{"formula": "Ru3Ir intermetallic", "sg": "No. 194", "case": "(10-11) slab", "xc": "r²SCAN", "surface formation energy [J m⁻²]": 3.26}
{"formula": "praseodymium aluminum germanide (Pr2Al2Ge)", "sg": "No. 71", "case": "(130) slab", "xc": "r²SCAN", "surface formation energy [J m⁻²]": 0.80}
{"formula": "beta-GaSe", "xc": "r²SCAN+D4", "average volume per atom [Å³ per atom]": 24.7, "expt.": "volume = 24.24 Å³/atom (diffraction)"}
{"formula": "thortveitite (Sc2Si2O7)", "sg": "No. 12", "xc": "r²SCAN+rVV10", "vertical energy gap from the conduction band edge to the next band up [eV]": 0.77, "smallest energy separation to the next band among states near the valence band maximum [eV]": 0.04, "minimum eigenvalue of the hole effective-mass tensor [m_0]": 1.85, "largest principal effective mass of holes [m_0]": 7.58, "energy separation between the VBM and the opposite-spin valence band edge [eV]": 0.00, "splitting between the top two valence bands at the VBM [eV]": 0.50}
{"formula": "CaPtO3", "sg": "Cmcm", "xc": "r²SCAN+rVV10", "total magnetic moment per atom [μB/atom]": 0.00}
{"formula": "Sc2N", "sg": "R-3m", "xc": "r²SCAN", "total magnetic moment per atom [μB/atom]": 0.00}
{"formula": "niobium telluride (NbTe5)", "sg": "No. 63", "xc": "r²SCAN+rVV10", "largest atomic magnetic moment [Bohr magnetons]": 0.46, "spontaneous magnetization [T]": 0.00, "Fermi-level spin polarization magnitude [%]": 0.00, "energy by which FM order is favored over the best competing order [meV per magnetic atom]": -8}
{"formula": "Y4C5", "sg": "Pbam", "case": "dilute Se solute", "xc": "r²SCAN", "enthalpy of solution of Se substituting for C [eV]": -2.85, "solution energy of Se on the C site at saturation [eV]": 1.54, "relaxation volume of Se on the C site [Å^3]": 9.1}
{"formula": "palladium antimonide (Pd2Sb)", "sg": "No. 36", "xc": "r²SCAN+rVV10", "E_f [eV atom⁻¹]": -0.46}
{"formula": "Se1 Si2", "sg": "No. 59", "case": "(001) slab", "xc": "r²SCAN", "work function Φ [eV]": 4.80}
{"formula": "thorium iron carbide (ThFeC)", "sg": "No. 131", "xc": "r²SCAN", "density [g/cm³]": 9.56, "ΔE vs. competing phases [meV per atom]": 41, "cohesive energy [eV atom⁻¹]": 6.34, "density of states at the Fermi level [per eV per atom]": 0.41}
{"formula": "Nd3S2I5", "sg": "Pnma", "xc": "HSE06", "remark": "4f levels left out", "calculated bandgap [eV]": 2.70}
{"formula": "Nb2Te3", "sg": "C2/m", "case": "(100) surface", "xc": "r²SCAN+rVV10", "surface formation energy [J m⁻²]": 0.25}
{"formula": "Mn4Fe3Al intermetallic", "sg": "No. 12", "case": "(112) slab", "xc": "r²SCAN", "work function Φ [eV]": 4.49}
{"formula": "calcium magnesium nitride (CaMg2N2)", "sg": "No. 164", "xc": "r²SCAN+rVV10", "E_f [eV atom⁻¹]": -1.03}
{"formula": "Mg6Zn7", "sg": "R-3m", "case": "interstitial Li", "xc": "r²SCAN", "change in the cell's net magnetic moment due to a single lithium interstitial [Bohr magnetons]": 0.00}
{"formula": "Si19 Te8", "sg": "No. 161", "xc": "r²SCANh", "calculated direct band gap [eV]": 1.59, "density [g/cm³]": 4.43, "ΔE vs. competing phases [meV per atom]": 112}
{"formula": "wurtzite-stannite Cu2HgSiS4", "xc": "r²SCANh", "total magnetic moment per atom [μB/atom]": 0.00}
{"formula": "dehydroxylated pyrophyllite (Al2Si4O11)", "xc": "r²SCAN+rVV10", "E_f [eV atom⁻¹]": -3.10}
{"formula": "hafnium rhodium silicide (HfRhSi)", "sg": "No. 62", "case": "neutral vacancy on the hafnium sublattice (V_Hf), Hf-rich", "xc": "r²SCAN", "formation energy [eV]": 3.76}
{"formula": "alpha-TiCr2", "case": "antimony dissolved at low concentration", "xc": "r²SCAN", "enthalpy of solution of Sb substituting for Ti [eV]": 0.47, "solution energy of Sb on the Ti site at saturation [eV]": 2.25, "relaxation volume of Sb on the Ti site [Å^3]": 1.7}
{"formula": "Ni", "sg": "No. 225", "xc": "r²SCAN", "root mean square Fermi velocity [10⁵ m/s]": 4.61, "intraband plasma frequency for a-axis polarisation [eV]": 7.81, "ωp,b [eV]": 7.81, "plasma frequency along the c axis [eV]": 7.81}
{"formula": "olivine-type Mg2SnS4", "xc": "r²SCAN+rVV10", "G-modulus [GPa]": 29, "Young's modulus [GPa]": 75}
{"formula": "ThCo2Ni3 intermetallic", "sg": "No. 65", "xc": "r²SCAN", "elongation of the equilibrium morphology": 1.093, "equilibrium morphology flatness": 1.01, "dominant facet family's share of the equilibrium crystal shape (ECS) area [%]": 22, "Wulff-averaged surface energy [J m⁻²]": 2.06, "formation energy ΔEf for a 5 nm crystallite [eV atom⁻¹]": -0.016, "ECS sphericity": 0.97}
{"formula": "Pd2CuSn intermetallic", "sg": "No. 51", "xc": "r²SCAN", "G-modulus [GPa]": 32, "Young's modulus [GPa]": 90}
{"formula": "PaNi3 intermetallic", "sg": "No. 166", "xc": "r²SCAN", "bulk modulus B [GPa]": 185}
{"formula": "F6 Ge1 Tl2", "sg": "No. 225", "xc": "r²SCAN", "density [g/cm³]": 6.39, "ΔE vs. competing phases [meV per atom]": -52, "cohesive energy [eV atom⁻¹]": 3.94}
{"formula": "calcium cadmium selenide (CaCdSe2)", "sg": "No. 115", "xc": "G0W0 with spin-orbit coupling", "calculated bandgap [eV]": 3.03}
{"formula": "Sr3Mg16 intermetallic", "sg": "No. 194", "case": "(11-22) slab", "xc": "r²SCAN", "surface formation energy [J m⁻²]": 0.75}
{"formula": "calcium iridium phosphide (CaIrP)", "sg": "No. 109", "xc": "r²SCAN", "E_f [eV atom⁻¹]": -1.07}
{"formula": "LuTiO3Br", "sg": "C2/m", "xc": "HSE06", "average volume per atom [Å³ per atom]": 15.3}
{"formula": "calcium silver phosphide (CaAgP)", "sg": "No. 194", "xc": "r²SCAN", "total magnetic moment per atom [μB/atom]": 0.00}